Compound; Symmetry; Case; Method; Remark; Result; experiment
Ta5CN4; R-3m; pressurized to 1.5 GPa; r2SCAN meta-GGA; -; change in volume -0.445 %; -
C11H17NO3; P1; +1.5% uniaxial strain along [001], other dimensions held; HSE06+D3(BJ); -; theoretical smallest direct gap 5.684 eV; -
barium metaniobate (BaNb2O6); Pbcn; -; MACE-MPA-0 (machine-learned potential); -; formation energy -2.92 eV per atom; -
Co7Rh; Fm-3m; -; WC; -; "density of states within about 0.2 eV of the Fermi level 1.231 states/eV per atom; spin polarisation near the Fermi level -59.95 %; largest spin moment on one atom 1.778 μB"; -
Sr2CoPd3Ga4; P-4m2; -; DFT-LDA; doubtful: it includes the strain energy of another functional's geometry; formation energy -0.61 eV per atom; -
orthorhombic germanium monoselenide; -; [010] axis strained uniaxially by -0.75%; HSE06 hybrid DFT; -; theoretical band gap 1.34 eV; unstrained GeSe (Pnma): band gap 1.0 eV (single crystal, optical absorption)
C4H12Br6O4Ta2; P-1; at 1.5 GPa; r2SCAN+D3(BJ); -; volume 13.4 Å³ per atom; C4H12Br6O4Ta2 (P-1) at ambient pressure: volume 14.38 Å³/atom (100 K, diffraction)
TiZrRb4P4; I222; -; DD-RSH-CAM; -; theoretical band gap 1.56 eV; -
Pt3Ir4; Imm2; -; PET-OMat-S (machine-learned potential); -; lowest optical phonon at the zone centre (negative if imaginary) 64.44 cm⁻¹; -
Ge7Se6Te; C2/m; -; r2SCANh; -; theoretical band gap 0.35 eV; -
AlCo2Ta2; P4/mbm; (001) biaxial strain, ε = +1.5%; MS-B86bl; doubtful: the k-mesh, or the interpolation on it, may be too coarse; density of states within about 0.2 eV of the Fermi level 0.663 states/eV per atom; -
Bi4CuAu4; I-42m; -; GGA-PBEsol; -; volume 23.5 Å³ per atom; -